* antifluorite magnesium plumbide: OFR2 cell length a 6.775 Å [measured: a = 6.836 Å (300 K)]
* rhombohedral chromium tribromide: DFT (LDA) (remark: the highest of several in any direction) Γ-point LO phonon wavenumber 311 cm-1
* Rh2Si (Pnma): OFR2 spin magnetic moment of Rh 0.00 Bohr magnetons
* argutite (germanium dioxide): revTPSS atomic volume 9.5 Å3/atom [measured: volume = 9.20 Å³/atom (diffraction)]
* ZnSO4·7H2O (P212121): r²SCAN0 K0 27 GPa
* Co3CeB2 (P6/mmm): r²SCAN+rVV10 binding energy per atom relative to free atoms 5.72 eV atom⁻¹
* zinc-blende CuCl (F-43m): MS2 cell length a 5.367 Å [measured: a = 5.41 Å (cF8)]
* wurtzite-stannite Cu2CdGeS4 (Pmn21), on the r2SCAN structure: HISS calculated Eg^dir 2.22 eV [measured: band gap = 2.05 eV (orthorhombic)]
* calcite-type cobalt carbonate: rVV10 atomic volume 9.5 Å3/atom [measured: volume = 9.37 Å³/atom (diffraction)]
* tetragonal strontium carbide (I4/mmm): r²SCAN+D3 calculated Eg 1.96 eV
* dolomite calcium magnesium carbonate (R-3): DFT-r2SCAN atomic volume 10.6 Å3/atom [measured: volume = 10.67 Å³/atom (diffraction)]
* CsCl-type CsBr (Pm-3m): DFT-PBEsol static dielectric constant κ 8.0 [measured: static permittivity = 6.51 (298 K, at 1 MHz)]
* rhombohedral bismuth (R-3m): r²SCAN+rVV10 atomic volume 35.5 Å3/atom [measured: volume = 35.07 Å³/atom (78 K, diffraction)]
* alpha-potassium nitrate: HSE06+D3 formation energy from the elements -1.06 eV atom⁻¹ [measured: formation enthalpy = -117.76 kcal/mol (niter, 298 K)]
* SnMgSrSe4 (Fdd2): rev-vdW-DF2 atomic volume 28.8 Å3/atom [measured: volume = 28.47 Å³/atom (293 K, diffraction)]
* monoclinic WCaSr2O6: AM05 calculated Eg^dir 3.23 eV [measured: band gap = 3.51 eV (double perovskite, powder, optical gap quoted from earlier work)]